Simulation summary

In experiments on bulk Mn3Si (Fm-3m), the band gap is 0 eV (a metal, no gap). PBE gives the Heusler-type trimanganese silicide(110) surface (8.0 Å slab) a theoretical band gap E_g of 0.00 eV.

r²SCAN predicts that the (001) surface of Cr3Te4 (space group C2/m) (18.4 Å film) has a net spin moment of 1.43 μ_B/atom.

In experiments on TiO2 (brookite, Pbca), the mean surface energy is 1 J/m² (calorimetry). PBEsol predicts that the brookite titania(010) surface (space group #61) (4.6 Å slab) has a surface energy γ of 0.79 J/m2.

PBE+D3(BJ) gives a 2D form of PdTa₂S₆ (space group #12) (1L) an average nearest-neighbor distance ⟨d_NN⟩ of 2.405 Å, a thickness d from the bottommost to the topmost atom of 3.678 Å, a unit-cell edge length a of 3.249 Å and a unit cell dimension b of 18.11 Å.

rev-vdW-DF2 predicts that a 2D form of WSeTe (space group #164) (thickness of 3 layers) (remark: doubtful) has an ionization potential of 4.21 eV.

PBE0@PBE gives the K₃Cl₂Br(001) surface (space group #71) (6.9 Å slab) a theoretical smallest direct gap of 5.872 eV.

PBE gives MoCrCN (space group #156) (remark: doubtful) a unit-cell edge length a of 2.809 Å, a unit cell dimension c of 5.440 Å, a theoretical density of 7.770 g/cm³, an average nearest-neighbor distance ⟨d_NN⟩ of 2.085 Å and a minimum distance between any two atoms of 2.048 Å.

LDA predicts that manganic phosphate (MnPO₄) (space group #63) has an electronic density of states near the Fermi level (within about 0.4 eV) of 0.155 states/eV per atom, a spin polarization P close to the Fermi level of 99.98 % and a highest spin magnetic moment among all atomic sites of 3.888 μ_B.